{"formula": "rhombohedral Li2MgCdN2", "sg": "#160", "xc": "PET-OMat-S (machine-learned potential)", "mean atomic volume [Å3/atom]": 11.7}
{"formula": "tetragonal Ag2AuTlTiSe4", "sg": "#111", "xc": "HSE12", "bulk modulus K [GPa]": 34}
{"formula": "monoclinic Ti4As4TeSe3", "sg": "#5", "xc": "PBEsol", "remark": "doubtful: it relaxed to a cell whose proportions differ from the given one's by over 8%", "mean atomic volume [Å3/atom]": 17.9}
{"formula": "monoclinic TiSn3Se8", "sg": "#10", "xc": "TASK", "DOS within ~0.4 eV of E_F [states/eV per atom]": 0.191}
{"formula": "InVO4-V", "xc": "PBEsol", "lowest zone-center optical phonon frequency (negative if imaginary) [1/cm]": 87.94, "directionally averaged lattice thermal conductivity κ_L at 300 K [W m⁻¹ K⁻¹]": 4.467, "mean phonon thermal conductivity κ_ph at 300 K, excluding phonon-isotope scattering [W m⁻¹ K⁻¹]": 4.469}
{"formula": "orthorhombic VPd2Cd", "sg": "#65", "xc": "r2SCAN+SOC", "DOS within ~0.4 eV of E_F [states/eV per atom]": 0.737}
{"formula": "NbV2MoB4", "sg": "Amm2", "xc": "PBEsol", "calculated E_g [eV]": 0.00}
{"formula": "monoclinic KBO2", "sg": "#12", "xc": "G0W0+BSE", "lowest direct exciton binding energy [eV]": 1.138, "index of refraction at 589 nm (excitons included)": 1.547, "lab value": "KBO2 (R-3c): refractive index = 1.45 (at 589 nm, least principal value)"}
{"formula": "In4AlAs5", "sg": "R3m", "xc": "AM05", "mean atomic volume [Å3/atom]": 27.3}
{"formula": "D019 WIr3", "sg": "P63/mmc", "xc": "TPSS", "formation energy per atom [eV per atom]": -0.35}
{"formula": "orthorhombic Sr2IrRuFe2Sn4", "sg": "#21", "xc": "PBEsol", "remark": "without LO-TO splitting", "highest Γ-point phonon frequency [1/cm]": 232}
{"formula": "monoclinic KNaYScSe4", "sg": "#10", "xc": "r2SCAN+D3(BJ)", "reciprocal of the direction-averaged inverse hole effective mass [m_0]": 0.432}
{"formula": "hexagonal Ti2MoAlC2", "sg": "#186", "xc": "HSE06", "calculated E_g [eV]": 0.00}
{"formula": "Li2HfN2", "sg": "P-3m1", "xc": "DD-RSH-CAM", "calculated E_g [eV]": 3.20}
{"formula": "B8 MgTe", "xc": "PBEsol", "mean atomic volume [Å3/atom]": 25.8, "lab value": "MgTe (P63mc): volume = 33.00 Å³/atom (diffraction)"}
{"formula": "rhombohedral NiRhF6", "sg": "#148", "case": "in the ZnRhF6 lattice", "xc": "PBEsol", "calculated E_g [eV]": 0.00}
{"formula": "Sr2Cd2SiGe", "sg": "P4mm", "case": "on the lattice of Sr2Mg2SiGe", "xc": "r2SCAN", "remark": "doubtful", "ħω_p (directional average) [eV]": 1.665, "intraband plasma frequency ω_p (E ∥ ab) [eV]": 2.015, "direction-averaged ρλ [10⁻¹⁶ Ω m²]": 110.9, "basal-plane ρλ [10⁻¹⁶ Ω m²]": 76.15, "ρ_0 × λ (∥ c) [10⁻¹⁶ Ω m²]": 1279}
{"formula": "δ-Al3Ni2", "sg": "P-3m1", "case": "+0.75% shear strain between [0001] and [11-20]", "xc": "MACE-MPA-0 (machine-learned potential)", "lowest zone-center optical phonon frequency (negative if imaginary) [1/cm]": 180.8}
{"formula": "Mg2Sc3AlO8", "sg": "R-3m", "xc": "MACE-MPA-0 (machine-learned potential)", "remark": "without LO-TO splitting", "highest Γ-point phonon frequency [1/cm]": 621}
{"formula": "PtAl6", "sg": "C2/m", "xc": "BEEF-vdW", "mean atomic volume [Å3/atom]": 15.8}
{"formula": "cubic CaAu5", "sg": "#216", "case": "in the SrAu5 lattice", "xc": "HSE12s", "remark": "doubtful", "DOS within ~0.2 eV of E_F [states/eV per atom]": 0.291}
{"formula": "tetragonal ordered Sr0.25Ca0.75S", "sg": "#123", "xc": "r2SCAN", "formation energy per atom [eV per atom]": -2.44}
{"formula": "tetragonal MoNi2Al", "sg": "#123", "case": "in the MoRu2Al lattice", "xc": "LDA", "calculated E_g [eV]": 0.00}
{"formula": "triclinic W3Nb2MoRu3Ni3", "sg": "#2", "xc": "r2SCAN+rVV10", "mean atomic volume [Å3/atom]": 14.0}